Simulation summary

Calculations on CdZnSe2 (P4/mmm) with N12 yield a volume of 20.7 Å³ per atom.

With PET-MAD-S 1.6 (machine-learned potential), we obtain for Ba<sub>2</sub>SbVN<sub>4</sub> (P4mm) a formation energy of -0.67 eV per atom.

Calculations on Sn<sub>3</sub>Hg<sub>2</sub>Pb<sub>3</sub>S<sub>8</sub> (Cm) with GGA-PBEsol yield a formation energy of -0.39 eV per atom.

With SCAN+rVV10, we obtain for ZnAuAgSiTe<sub>4</sub> (I-4) a volume of 28.6 Å³ per atom.

Calculations on SnGe<sub>5</sub>Pb<sub>2</sub> (Pmm2) with DFT-LDA yield a density of states within about 0.2 eV of the Fermi level of 0.145 states/eV per atom.

Calculations on ZnPo (Fm-3m) with GAM yield a volume of 30.0 Å³ per atom. When ZnPo (F-43m) is measured, the volume is 31.39 Å³/atom (diffraction).

With r²SCAN, we obtain for Sn<sub>2</sub>HgZnCu<sub>4</sub>Se<sub>6</sub>Te<sub>2</sub> (Cm) (ε_[010] = +1.5%, uniaxial) a longest distance from Sn to its first shell of neighbours of 2.796 Å and a mean transverse strain of -0.496 %.

With GGA-PBEsol, we obtain for GaMnPt<sub>2</sub> (Fm-3m) a density of states within about 0.2 eV of the Fermi level of 0.512 states/eV per atom, a mean Fermi velocity of 6.113 10⁵ m/s, a spin polarisation near the Fermi level of -17.85 % and a largest spin moment on one atom of 3.671 μB.

Calculations on Pb<sub>3</sub>Be<sub>2</sub>S<sub>3</sub>Se<sub>2</sub> (Imm2) with HSE yield a calculated smallest direct gap of 0.269 eV.

Calculations on CrI<sub>3</sub> (Pm-3m) with GGA-PBEsol (remark: doubtful) yield a largest spin moment on one atom of 4.434 μB. In the lab, CrI3 (R-3) shows an ordered moment of 3 μB (for Cr, 4 K, neutron powder diffraction).

Calculations on AgCuTiF<sub>8</sub> (P3m1) (at a pressure of 4 GPa) with r²SCAN yield a spin polarisation near the Fermi level of -56.88 %.

With optPBE-vdW, we obtain for Al<sub>5</sub>Ru<sub>3</sub> (C2/m) (lattice fixed to that of Ni<sub>3</sub>Al<sub>5</sub>) a density of states within about 0.2 eV of the Fermi level of 0.509 states/eV per atom.

With DFT-LDA, we obtain for Hf<sub>3</sub>SSe<sub>2</sub>Te<sub>3</sub> (P3m1) (+1.6% (0001) biaxial strain) a density of states within about 0.2 eV of the Fermi level of 0.227 states/eV per atom.

Calculations on chalcopyrite AlAgSe<sub>2</sub> (ε_[110] = +1.6%, uniaxial) with LMBJ yield a calculated smallest direct gap of 2.351 eV. As measured, unstrained AlAgSe2 (I-42d) has a band gap of 2.55 eV.

Calculations on In<sub>3</sub>AlBr<sub>12</sub> (C2) (+0.8% (100) biaxial strain) with HSE06+D3 yield a volume of 32.0 Å³ per atom.

Calculations on Co<sub>4</sub>GeSi (P4/mmm) with r²SCAN yield a volume of 12.5 Å³ per atom.